Calculated properties

Crystal & Space group & System & Functional & Result & experimental value \\
\hline
L12 Ni3Fe & Pm-3m & +3% biaxial strain in the (001) plane, other dimensions held & DFT-PBEsol & density of states within about 0.2 eV of the Fermi level 0.782 states/eV per atom; spin polarisation near the Fermi level -59.68 %; largest spin moment on one atom 2.902 μB; energy relative to the unstrained cell 26.27 meV/atom; mean in-plane stress, positive in tension 12.42 GPa & unstrained Ni3Fe (Pm-3m): ordered moment 2.97 μB (for Fe, neutron diffraction) \\
monoclinic GaAlO3 & - & - & DFT-PBE & theoretical band gap 3.5 eV & GaAlO3 (alloy, R-3c): band gap 6.45 eV (film, XPS energy-loss onset) \\
Hf3NbAlSi3 & No. 6 & - & DFT-PBEsol & density of states within about 0.2 eV of the Fermi level 0.250 states/eV per atom & - \\
SnZrS2Te2 & No. 187 & - & r²SCAN+rVV10 & volume 27 Å³ per atom & - \\
Sn2Ge3Si3 & No. 6 & +1.2% biaxial strain in the (001) plane & DFT-r2SCAN & lattice constant a 7.200 Å; lattice constant b 4.155 Å; lattice constant c 7.112 Å; density 4.472 g/cm³; mean distance to the nearest neighbour 2.461 Å; shortest distance from Sn to its first shell of neighbours 2.557 Å & - \\
Au4C3 & No. 166 & - & DFT-PBE & formation energy 1.6 eV per atom & - \\
sulphur & No. 55 & +2% uniaxial strain along [001] & PBE+D3(BJ) & density of states within about 0.2 eV of the Fermi level 0.507 states/eV per atom; mean Fermi velocity 7.062 10⁵ m/s; uniaxial stress, positive in tension 4.478 GPa & - \\
SrAg2Si2 & No. 139 & +3% biaxial strain in the (001) plane & DFT-r2SCAN & lowest optical phonon at the zone centre (negative if imaginary) 69.24 cm⁻¹ & - \\
Bi4Se3Te3 & No. 10 & - & PET-OMAD-S+D3(BJ) (machine-learned potential) & volume 29 Å³ per atom & - \\
In2PbP2 & No. 63 & - & DFT-PBEsol & volume 24 Å³ per atom & - \\
strontium plumbate & No. 140 & - & HSE06@PBE & theoretical smallest direct gap 0.701 eV & SrPbO3 (Pnma): band gap 1.76 eV (optical) \\
YSc3O6 & No. 146 & - & DFT-PBEsol & lattice constant a 5.480 Å; lattice constant c 14.45 Å; density 4.240 g/cm³; mean distance to the nearest neighbour 2.096 Å; shortest distance from Y to its first shell of neighbours 2.176 Å; longest distance from Y to its first shell of neighbours 2.426 Å & - \\